Calculated properties

1. Y2SnSb (Cmcm): r²SCAN+rVV10, for the best-conducting or the mean polarisation (remark: above a zero of ε1 at 0.76 eV that is too damped to count) lowest plasmon excitation energy (polarization-averaged or polarized along the best-conducting direction) 14.47 eV
2. Cr3 N4 Ti1 (No. 221): r²SCAN mean absorption cross section per unit volume of a small sphere in water at wavelengths from 400 to 700 nm 14.8 μm² per μm³
3. BiAlTeCl4 (I-4): r²SCAN volume 31.9 Å3/atom; vs experiment: volume = 30.81 Å³/atom (diffraction)
4. Ba1 F1 Ge1 In1 (No. 129): Boltzmann equation in r²SCAN wave-like tunneling fraction of the lattice thermal conductivity at 300 K from the Boltzmann transport equation with r2SCAN 2.96 %, average phonon linewidth-to-frequency ratio at 300 K from the Boltzmann transport equation with r2SCAN 2.43 %
5. Zn2TiO4 (C2/m): r²SCAN ΔHf -2.30 eV/atom; vs experiment: Zn2TiO4 (spinel, Fd-3m): formation enthalpy = -1652.1 kJ/mol, or -2.4461 eV/atom (298.15 K)
6. Al2 Mg3 Se6 (No. 146): r²SCAN+rVV10 magnetization M 0.00 μB/atom
7. Ga2 Ta1 (No. 65): r²SCAN, for the best-conducting or the mean polarisation (remark: above a zero of ε1 at 1.04 eV that is too damped to count) lowest plasmon excitation energy (polarization-averaged or polarized along the best-conducting direction) 18.04 eV
8. CoPt3O6 (Cmmm): r²SCAN+U phonon mean free path at 50% cumulative lattice thermal conductivity at 300 K (BTE, r2SCAN+U) 107.8 nm, four-phonon contribution to the total scattering rate of heat-carrying phonons at 300 K (BTE, r2SCAN+U) 9.5 %, increase in κL for isotopically pure versus natural material at 300 K in r2SCAN+U 0.82 %
9. Ca1 O4 Se1 (No. 60): r²SCAN volume 12.5 Å3/atom
10. In2 Mg1 Te4 (No. 82): HSE06 with spin-orbit coupling theoretical energy gap 1.71 eV
11. tetragonal beta-Bi2O3: HSE theoretical minimum direct energy gap 2.68 eV; vs experiment: band gap = 2.58 eV (β, tetragonal)
12. Au4 Ba3 Sn4 (No. 71), (114) slab: GGA-PBEsol specific surface energy 0.60 J/m^2
13. Ca2 Rh12 Sb7 (No. 174): r²SCAN ΔHf -0.58 eV/atom
14. Hg1 Mg2 Se4 Zn1 (No. 121): phonons at Γ and the response to a field (r²SCAN+rVV10) static permittivity entered in the AMSET transport calculation 10.0, effective energy of the polar optical phonons 21 meV
15. Ge1 Hf1 O3 (No. 148), (0001) slab: r²SCAN+rVV10 specific surface energy 0.13 J/m^2
16. orthorhombic YNiO3 perovskite, (010) slab: r²SCAN specific surface energy 1.52 J/m^2
17. Cu1 Mg1 O4 V1 (No. 63): r²SCAN0 ΔHf -2.33 eV/atom
18. Bi4 La2 Zn1 (No. 115): r²SCAN bandwidth of hyperbolic dispersion 0.14 eV, chroma C* 3, lightness in CIE L*a*b* colour space 74.1, CIELAB a* 0.00, CIE 1976 colour parameter b* -3, plasma energy (minimum over polarisation directions) 2.18 eV
19. Ge2 O6 Ti1 (No. 136): r²SCANh (remark: without LO-TO splitting) maximum zone-center phonon frequency (no LO-TO splitting) 857 cm⁻¹
20. N1 Ta1 Zr1 (No. 129): Ziman's formula (on r²SCAN's electron-phonon coupling, with PBEsol's spin-orbit correction) temperature coefficient of the phonon-limited resistivity at 300 K 0.410 % per K
21. Be1 Se4 Zn3 (No. 215), temperature: 300, grain: 1: r²SCAN phonon thermal conductivity along the c axis at 300 K from r2SCAN Boltzmann transport calculations 15.97 W/m·K
22. Cr2 Ga1 Mn3 (No. 123): r²SCAN volume 14.4 Å3/atom
23. D019 Ni3In: r²SCAN ΔHf -0.06 eV/atom; vs experiment: formation enthalpy = -46.93 kJ/mol, or -0.1216 eV/atom (298.15 K, experimental value quoted from Schmid)
24. N7 Ti8 (No. 225): r²SCAN magnetization M 0.00 μB/atom